Al₃CuNiPt (110) surface (P4mm), 4.2 Å thick film by r2SCAN -> WF 4.9 eV
hcp Ge (0001) surface, 7.5 Å thick film by PW91 -> WF 4.5 eV [experiment: Ge (Fd-3m): work function = 4.8 eV (in vacuum)]
2H-S₂Ta (P6₃/mmc), 2D slab, 1 monolayer by rVV10 -> WF 6.0 eV [experiment: S2Ta (P63/mmc): work function = 5.6 eV]
AlCu, slab model of the (110) surface, about 14 Å thick, with indium in place of the outermost aluminum by PBEsol -> WF 4.1 eV
MoSe₂ (P2₁/m), 2D slab, 4L by PBE+D3(BJ) -> WF 5.0 eV [experiment: MoSe2 (hexagonal monolayer, P63/mmc): work function = 4.35 eV (monolayer, film, 300 K, UPS)]
Zr2TaC3 (I4/mmm), (001) surface, 13.8 Å film by PBEsol -> WF 3.4 eV
Si₂Sr (001) surface (P4₁32), 9.8 Å thick film by AM05 -> WF 3.2 eV
rocksalt CTa (001) surface (Fm-3m), 13.4 Å thick film by LDA -> WF 3.8 eV [experiment: work function = 4.3 eV ((001) face, experiment quoted from Aizawa)]
CaNi₂Si₂ (100) surface (I4/mmm), 7.9 Å thick film by PBEsol -> WF 4.1 eV
Mo₆W (11-20) surface (R-3), 11.7 Å thick film by PBE -> WF 3.9 eV
AuMn₂Ni (110) surface (P4/mmm), 8.3 Å thick film by PBE -> WF 4.4 eV
Mo (110) surface (Im-3m), 17.9 Å thick film by PBEsol -> WF 4.7 eV [experiment: work function = 4.95 eV ((110) face)]
Sn (110) surface (Fm-3m), 8.5 Å thick film by BLYP -> WF 3.7 eV [experiment: Sn (phase not stated): work function = 4.4 eV (value at 0 K)]
MoN₂Ta (10-10) surface (P-3m1), 7.4 Å thick film by LDA -> WF 4.7 eV
As₂Fe₂Sr (101) surface (I4/mmm), 7.4 Å thick film by PW91 (remark: doubtful) -> WF 3.4 eV
Ag₂PdSn (100) surface (Pmmn), 4.7 Å thick film by PBEsol -> WF 4.4 eV
FeSi, slab model of the (001) surface, around 9 Å in thickness by PBEsol (remark: doubtful) -> WF 4.6 eV
Hf, slab model of the (10-10) surface, about 11 Å thick, with titanium in place of the outermost hafnium by PBEsol -> WF 4.2 eV
Ga₄Na, slab model of the (100) surface, about 8 Å thick, with aluminum in place of the outermost gallium by r2SCAN -> WF 3.9 eV
AgCoO₂ (11-20) surface (R-3m), 7.1 Å thick film by PBEsol -> WF 4.6 eV
GeRu₂Si (100) surface (P2₁), 14.3 Å thick film by PBE -> WF 4.5 eV
Mn2SeTe (P4mm), sheet, 1 layer by LDA (remark: doubtful) -> WF 4.1 eV
FeRu3, (0001) film, about 8 Å thick, with Pd for the outermost Fe by PBEsol -> WF 5.3 eV
SeTe₁₁ (001) surface (C2), 17.7 Å thick film by revPBE -> WF 3.8 eV